First-principles data

DFT (PBEsol) run on tetragonal InZnSr4 (No. 123), ε_[001] = -1.2%, uniaxial (remark: without LO-TO splitting) finished: highest optical phonon frequency at Γ = 115 1/cm
r²SCAN+D4 run on tetragonal AlLiSe2 (No. 122) finished: volume = 22.9 Å³ per atom
DFT (PBEsol) run on trigonal V2LiNaS4 (No. 164), constrained to the NaLiTa2S4 lattice (remark: without LO-TO splitting) finished: highest optical phonon frequency at Γ = 427 1/cm
DD-PBE0+SOC run on BaS3 (Aea2), -2.4% uniaxial strain along [010] finished: theoretical band gap Eg = 2.66 eV [experiment: BaS3 (P-421m): band gap = 2.51 eV (nanostructure, diffuse reflectance)]
DFT (r2SCAN) run on orthorhombic TaLuN2O (No. 26) finished: electron band mass = 0.66 m₀
MACE-MPA-0 (machine-learned potential) run on Ta2V3 (Fmmm) finished: VRH shear modulus G = 56.15 GPa, E_VRH = 153.8 GPa, VRH Poisson's ratio = 0.369, polycrystalline longitudinal sound velocity = 4.970 km s⁻¹, isotropic aggregate VS = 2.263 km s⁻¹, elastic-constant Debye temperature TD = 304.0 K
MACE-MPA-0 (machine-learned potential) run on hexagonal PtLaAs (No. 187) finished: heat of formation = -1.31 eV atom⁻¹
DFT (r2SCAN) run on rhombohedral La2PTe (No. 166) (remark: without LO-TO splitting) finished: highest optical phonon frequency at Γ = 249 1/cm